Computed values

formula  symmetry  system  method  remark  calculated band gap E_g [eV]  observed
L10 MnGa (110)  -  15.1 Å slab  DFT-LDA  -  0.00  -
SrHF (strontium hydride fluoride)  F4̄3m, cubic  -  LDA (VWN)  -  4.21  -
SrAu₂ (112̄0)  P6/mmm, hexagonal  12.0 Å slab  WC  -  0.00  -
ordered Cd₀.₂₅Hg₀.₂₅Zn₀.₅Se₀.₅S₀.₅  Pm, monoclinic  -  revTPSS  -  0.60  -
ordered MgGeCSe₀.₅S₀.₅  Fmm2, orthorhombic  -  rSCAN  -  0.78  -
ordered CaCl₁.₅Br₀.₅  P6̄m2, hexagonal  -  PBE0@PBE  -  6.09  -
Tl2AlInSe4  I-42m  -  HSE06@PBE  -  1.15  -
cubic barium titanate  Pm3̄m, cubic  -  HSEsol  -  3.20  band gap 3.41 eV (thermal gap from high-temperature equilibrium conductivity (above 600 C), conductivity minimum vs PO2)
cubic cesium lead chloride  Pm3̄m, cubic  -  PBEsol+D3(BJ)  -  1.76  -
bcc iron (111)  -  12.2 Å slab  PW91  -  0.00  bulk Fe (Im-3m): band gap 0 eV (a metal, no gap)
BaSrO2  P4/mmm  -  PBE+D3(BJ)  -  2.23  -
WMoSe3Te  -  sheet  GGA-PBE  -  1.29  -
rutile-type silica  -  -  HSE06@PBE  -  7.31  optical gap 8.75 eV (single crystal, 290 K, optical absorption threshold)
MoPb₂ (0001)  P6₂22, hexagonal  15.1 Å slab  GGA-PBE  -  0.00  -
pyrochroite H₂MnO₂  P3̄m1, trigonal  two-dimensional structure, 2-layer  LDA+U  not the ground state  1.35  -
ordered AlP₀.₅As₀.₅ (112̄0)  P3m1, trigonal  7.9 Å slab  HSE06@PBE  -  2.46  -
MgO (magnesium oxide)  Fm3̄m, cubic  -  HSE06@PBE  -  6.63  band gap 7.8 eV (direct)
1T-tin diselenide  -  two-dimensional structure, 3-layer  HSEsol  -  1.25  bulk SnSe2 (trigonal, P-3m1): band gap 0.97 eV (indirect)
SbAs₄P₃  R3m, rhombohedral  -  SCAN  -  0.00  -
Mg₂Pt₃O₈ (0001)  R3̄m, rhombohedral  14.5 Å slab  HSE06@PBE  -  3.06  -
TlGaTe2  I4/mcm  -  DFT-LDA  -  0.41  band gap 1.2 eV (indirect)
Cd₂ZnS₂Se (112̄0)  P3m1, trigonal  8.3 Å slab  GGA-PBEsol  -  1.61  -
Cd4SSeTe2  R3m  (11-20) surface, 4.4 Å film  r²SCAN  -  2.37  -
ordered AlSb₀.₇₅P₀.₂₅  P4̄3m, cubic  -  PBEsol0  -  2.16  -